When copper indium telluride (CuInTe₂) (I-42d) (+2% biaxial strain in the (001) plane, other dimensions held) is calculated with r2SCAN0, the calculated bandgap energy is 1.71 eV. Measurements on unstrained CuInTe2 (chalcopyrite, I-42d) find a band gap of 1.01 eV.

When KAgC2 (P42/mmc) is calculated with mBJ, the calculated bandgap energy is 3.04 eV.

When NaCl-type plutonium monoantimonide is calculated with HSE06, the calculated bandgap energy is 0.00 eV.

When Rb3KMg2Pb2 (Pm) is calculated with HSE06 (remark: doubtful: the gap is so narrow that the bands may be crossed or inverted), the calculated bandgap energy is 0.06 eV.

We ran PBEsol+D3(BJ) on Ca₄SbBr₅ (C2/m) (-1.5% uniaxial strain along [010]) and found that its calculated bandgap energy is 1.38 eV.

When intermetallic TiMo₃ (Immm) is calculated with HSE06, the calculated bandgap energy is 0.00 eV.

When SrTaNO₂ (Pmc2₁) (-1% uniaxial strain along [010]) is calculated with HSE06, the calculated bandgap energy is 2.27 eV. As measured, unstrained SrTaNO2 (perovskite, I4/mcm) has an optical gap of 2.1 eV (powder, 298 K, diffuse reflectance onset).

When PtNiAg2Al6 (Amm2) is calculated with HSE06, the calculated bandgap energy is 0.00 eV.

When intermetallic MoAu₄ (C2/m) (on the lattice of CrAu4) is calculated with PBEsol, the calculated bandgap energy is 0.00 eV.

When Ge₄SeS₃ (Pm) (Pm order with 50% unlike pairs) is calculated with HSE06, the calculated bandgap energy is 0.95 eV.

When Ga₄Al₃NAs₆ (R3m) is calculated with HSE06, the calculated bandgap energy is 0.50 eV.

We ran HSE06 on In₄AlP₄As (R3m) (-2% biaxial strain in the (11-20) plane) and found that its calculated bandgap energy is 1.44 eV.

We ran HSE06 on intermetallic Sc₂V₃Fe (P6₃/mmc) (on the lattice of Sc2Mn3Fe) and found that its calculated bandgap energy is 0.00 eV.

When PbMg₂S₃ (lead magnesium sulfide) (P3m1) is calculated with LDA, the calculated bandgap energy is 1.35 eV.

When SrCaSi₄O₁₀ (P1) is calculated with WC, the calculated bandgap energy is 4.80 eV.

We ran TM on intermetallic Pd₃Sn (Fm-3m) (on the lattice of Li3Sn) and found that its calculated bandgap energy is 0.00 eV.

We ran SCAN+rVV10 on SrCF (C2/m) and found that its calculated bandgap energy is 3.92 eV.

We ran rSCAN on GaAlBP3 (Imm2) (on the lattice of InAlBP3) and found that its calculated bandgap energy is 1.31 eV.

When delafossite silver indium oxide (R-3m) (-2% biaxial strain in the (11-20) plane) is calculated with GAM, the calculated bandgap energy is 0.53 eV. As measured, unstrained AgInO2 (3-layer polytype, R-3m) has a band gap of 2.05 eV (powder, diffuse reflectance).

We ran PBEsol on TiZrCN (R3m) (-1.6% uniaxial strain along [1-100]) and found that its calculated bandgap energy is 0.00 eV.

We ran HSE06 on intermetallic MgTiHgGa (Pmmm) and found that its calculated bandgap energy is 0.00 eV.

We ran evGW0@r2SCAN on C₆H₁₆O₁₄ (P-1) (at 0.5 GPa) and found that its calculated bandgap energy is 8.24 eV.

When neodymium gallate (NdGaO₃) (Pnma) (+3% biaxial strain in the (001) plane) is calculated with PBEsol (remark: doubtful), the calculated bandgap energy is 0.33 eV. In experiments on unstrained NdGaO3 (Pnma), the band gap is 3.8 eV (single crystal).

We ran HISS on InB4NP4 (R3m) and found that its calculated bandgap energy is 0.00 eV.